Simulation summary

Nb2GeO6 [P-3m1, no. 164] | PBEsol | density: 6.156 g/cm³ | mean distance to the nearest neighbour: 2.043 Å | lattice constant a: 3.573 Å | lattice constant c: 8.647 Å | mean distance from the Ge site to its 8 nearest neighbours: 2.340 Å
GeSnO2 [P4mm] | HSE06@PBE | calculated band gap: 1.40 eV
TaV3O8 [Pmmm], on the lattice of TaNb3O8 | PBE | net magnetic moment: 0.33 μB per atom
Ga5AlAs6 [Cm], -1.5% biaxial strain in the (001) plane | PBE | longest distance from Al to its first shell of neighbours: 2.480 Å | strain normal to the (001) plane: 0.711 %
Y2InVO7 [Cm, no. 8] | PBEsol | formation energy: -2.79 eV per atom
W2TeO9 [Cmmm], at 10 GPa | PBE | calculated smallest direct gap: 1.439 eV
ZnTiO3 [Imma] | rigid-ion Morse (force field) | lowest optical phonon at the zone centre (negative if imaginary): -65.31 cm⁻¹
Na4SeSO8 [F222, no. 22], -3.6% uniaxial strain along [100], other dimensions held | r²SCAN+D3(BJ) | mean electron effective mass: 0.65 electron masses
VFeSb [F-43m, no. 216], on the lattice of NbFeSb | WC | lowest optical phonon at the zone centre (negative if imaginary): 180.6 cm⁻¹
Rb2CuSbCl6 [P-3m1], at 1.5 GPa | PBEsol | change in volume: -6.708 %
NaCuO [I4/mmm, no. 139] | mBJ (remark: doubtful) | hole mass (harmonic mean over directions): 7.779 m_e
Fe4SnSi3 [R3] | MACE-MPA-0 (machine-learned potential) (remark: without LO-TO splitting) | highest zone-center phonon frequency: 343 cm⁻¹
ordered Si0.5Ge0.5 [Imm2, no. 44] | MACE-MPA-0 (machine-learned potential) | formation energy: 0.01 eV per atom
Ga3AsSb2 [I-4m2], +1.2% uniaxial strain along [001] | MACE-MPA-0+D3(BJ) (machine-learned potential) | lowest optical phonon at the zone centre (negative if imaginary): 53.70 cm⁻¹
CoPt7Si8 [Pm, no. 6] | PBE | formation energy: -0.66 eV per atom
NiAs-type BaO [P63/mmc], -1% biaxial strain in the (0001) plane | r2SCAN (remark: without LO-TO splitting) | highest zone-center phonon frequency: 439 cm⁻¹ [measured: unstrained BaO (Fm-3m): highest zone-centre phonon 146 cm⁻¹ (infrared TO mode)]
Mg3CdZn2O6 [Cm], -2% biaxial strain in the (001) plane | LAK | calculated band gap: 1.99 eV
Mg3InAlO6 [R3m, no. 160] | r2SCAN | hole mass (harmonic mean over directions): 3.734 m_e
Al3As2Sb [I-4m2] | r2SCAN (remark: doubtful) | mean electron effective mass: 0.16 electron masses
CdZnGe4O10 [Amm2, no. 38] | PBEsol | calculated smallest direct gap: 1.257 eV
Ga4I7 [R-3m] | LDA (remark: doubtful: it includes the strain energy of another functional's geometry) | formation energy: -0.61 eV per atom
ScGaN2 [R-3m], on the lattice of ScInN2 | LDA | mean distance to the nearest neighbour: 2.253 Å | mean distance from the Ga site to its 6 nearest neighbours: 2.243 Å
MgZnSi2N4 [P21, no. 4], +1.5% biaxial strain in the (001) plane | PBEsol | lattice constant a: 5.332 Å | lattice constant b: 5.096 Å | lattice constant c: 6.277 Å | density: 3.931 g/cm³ | mean distance to the nearest neighbour: 1.828 Å | shortest distance from Zn to its first shell of neighbours: 2.046 Å
cesium trichlorotitanate(III) [P63/mmc, no. 194], -1% biaxial strain in the (0001) plane | vdW-DF-cx | density of states within about 0.2 eV of the Fermi level: 0.555 states/eV per atom | spin polarisation near the Fermi level: 88.17 %